Formula; Symmetry; Case; Theory; Remark; Computed energy gap [eV]; measured
Al3GaP3Sb; Cm; P = 4 GPa; MN12-SX; -; 1.12; -
AsCuO4; I-4; -; r²SCANh; -; 1.82; -
GeMoN4Na2; I-4; -0.8% axial strain in the [001] direction; HSE06; -; 2.85; -
alpha-ThSi2-type lanthanum disilicide; I4_1/amd; -; PBEsol+SOC; -; 0.00; band gap = 0 eV (tetragonal, a metal, no gap)
ZnAl2SiP4; I-42m; -; GGA-PBEsol; -; 1.32; -
Al2GaP2Sb; I-4m2; -; DD-RSH-CAM; -; 1.60; -
AlH6Ti; R-3; constrained to the CrAlH6 lattice; PBEsol+DMFT; -; 0.00; -
beta-zinc molybdenum oxide; -; -1.5% axial strain in the [001] direction; HSE06; -; 3.76; ZnMoO4 (P2/c): optical gap = 3.17 eV (at an unstated temperature, by optical absorption, on a powder of microcrystals)
chalcopyrite copper indium disulfide; -; +1.5% equibiaxial strain in (001); HSEsol; -; 1.05; unstrained CuInS2 (chalcopyrite, I-42d): band gap = 1.55 eV
GeS2Se6Sn3; P3m1; +1.6% equibiaxial strain in (0001); r²SCANh; -; 0.84; -
ordered Hf1.5Zr0.5Sn; P-4m2; -1.5% equibiaxial strain in (001); GGA-PBEsol; -; 0.00; -
B2Hf2W; P4/mbm; constrained to the Ta2WB2 lattice; HSE06; -; 0.00; -
Pd5In; P-62m; on the lattice of Ag5In; HSE06; -; 0.00; -
AuGaS2; I-42d; -; HSE06; -; 1.00; -
K2LiScI2Br4; I4/m; -; DD-r²SCANH; -; 5.44; -
zinc-blende gallium(III) antimonide; -; -; LDA; -; 0.15; band gap = 0.7 eV (zincblende, 300 K)
MgYNO; P4/mmm; -; r²SCAN+rVV10; -; 1.52; -
AgSbSn2; R-3m; -; GGA-PBEsol; -; 0.00; -
YAlO3; Pnma; -; HSE06; -; 7.38; -
Ag4O3S3; P1; -1% equibiaxial strain in (100); GW (G₀W₀@HSE06); doubtful; 1.02; -
NiCo5; P2/m; on the lattice of NiCu5; HISS; doubtful: the cell isn't fully relaxed; 0.00; -
HMgSbSr; P3m1; -; DD-r²SCANH; -; 2.38; -
AuPO4; I-4; -; GGA-PBEsol; -; 1.66; -
C2SiW; Pmn2_1; -; HSE06; -; 0.00; -
PdPt2Sc2Zr; C2/c; +2% equibiaxial strain in (001); r²SCAN+SOC; -; 0.00; -
CdLiNaS2Se2Si; P1; -; HISS; -; 3.24; -
GaNb; Cmcm; -; HSE06; -; 0.00; -
alpha-V2O5; Pmmn; +1.5% uniaxial strain along [010]; HSE06; doubtful: it relaxed to a cell whose proportions differ from the given one's by over 8%; 3.75; unstrained V2O5 (Pmmn): band gap = 2.23 eV
Mo2Cu; I4/mmm; -; HISS; -; 0.00; -
NiTi; P2_1/m; [100], [010] shear strain component = +3.6%; MS-PBEl; -; 0.00; unstrained NiTi (martensite, P21/m): band gap = 0 eV (metallic, no gap)
HfMoTa2; P4/mmm; constrained to the TiTa2Mo lattice; HSE06; -; 0.00; -
AuIn4Sb5; R3m; -; r²SCAN; -; 0.00; -